* rock-salt LaTe in Fm-3m: r2SCAN+rVV10 cell volume per atom 33.7 Å3/atom [observed: volume 32.91 Å³/atom (diffraction)]
* MgNa2Cl4 in Pbam: DFT-r2SCAN cell volume per atom 22.2 Å3/atom